DFT results

| Compound | Symmetry | Case | Theory | Remark | Result | measured |
|---|---|---|---|---|---|---|
| Cd4AtI7 | No. 8 | - | r2SCAN+rVV10 | - | mass per unit volume 5.915 g/cm³; average distance from each atom to its closest neighbor 3.001 Å; length of lattice vector a 28.62 Å; unit cell dimension b 4.262 Å; c 7.374 Å; cell angle beta (conventional cell) 104.9 deg | - |
| K4CuAgSbBi | No. 8 | - | r2SCAN | - | length of lattice vector a 8.183 Å; unit cell dimension b 10.60 Å; c 6.299 Å; mass per unit volume 4.006 g/cm³; average distance from each atom to its closest neighbor 3.075 Å; cell angle beta (conventional cell) 91.81 deg | - |
| Pt6Co5Si | No. 65 | - | r2SCAN | - | DOS near EF (about ±0.4 eV) 0.722 states/eV per atom; spin polarization P close to the Fermi level -62.28 %; maximum local spin moment 2.179 μB | - |
| Zr2TiCo2Si3 | No. 36 | +2% biaxial strain in the (001) plane | HISS | - | calculated E_gap 0.00 eV | - |
| B2 TiPd | Pm-3m | - | LDA | - | cell volume per atom 14.9 Å³ per atom | volume 16.08 Å³/atom (diffraction) |
| NbAuGa | P-6m2 | - | r2SCAN | - | formation energy from the elements -0.22 eV per atom | - |
| Ta2NiAs | No. 11 | -1% biaxial strain in the (100) plane | PBEsol+DMFT | - | largest lasting magnetic moment of any d shell in the paramagnetic regime 0.055 μB; max. d-shell μ_inst 1.025 μB; quasiparticle mass enhancement 1/Z 1.089 | - |
| TiAgCoCu | No. 47 | - | PBEsol | - | calculated E_gap 0.00 eV | - |
| FeMn2S4 | No. 12 | - | SevenNet-l3i5 (machine-learned potential) | without LO-TO splitting | highest-frequency Γ mode without LO–TO splitting 450 1/cm | - |
| Pb3O4 | No. 55 | +0.5% uniaxial strain along [100] | optB88-vdW | - | cell volume per atom 17.7 Å³ per atom | unstrained Pb3O4 (P42/mbc): volume 18.20 Å³/atom (293 K, diffraction) |
| WPtSe2Te2 | No. 164 | - | vdW-DF-C09 | doubtful: differences from other cells or methods may come from unequal k-meshes, smearings or other settings | Hill-averaged shear modulus GH 30.77 GPa; E_VRH 77.46 GPa; elastic stiffness coefficient c11 138.1 GPa; elastic stiffness coefficient c12 36.31 GPa; elastic stiffness coefficient c13 38.49 GPa; elastic stiffness coefficient c33 47.17 GPa | - |
| Na2MnSnSe4 | No. 82 | +1.2% uniaxial strain along [001] | PBEsol | - | mean transverse strain ε_trans -0.365 % | - |
| SiC | No. 156 | - | mBJ | - | harmonic average of the effective mass of holes over crystal directions 0.575 m0; median energy of optical excitations 8.423 eV | SiC (phase not stated): hole mass 1 m_e (mean value) |
| CoNi3 | No. 187 | +0.5% biaxial strain in the (0001) plane | N12 | - | Fermi velocity averaged over the Fermi surface 2.258 10⁵ m/s; spin polarization P close to the Fermi level -79.38 %; maximum local spin moment 1.627 μB; strain energy per atom 0.476 meV per atom; ⟨σ∥⟩ (tension positive) 1.994 GPa | unstrained CoNi3 (Fm-3m): ordered moment 1.9 μB (for Co, neutron diffraction) |
| Co2P | No. 225 | - | HSE06 | - | S-wave velocity of the polycrystalline material 4.175 km s⁻¹; Debye temperature (elastic) 625.6 K | - |
| Cu3AgAl3 | P1 | P1 order with 42% unlike pairs | AM05 | doubtful: it includes the strain energy of another functional's geometry | E_rel (reference: P1 ordering, 50% unlike pairs) 1.611 meV per atom | - |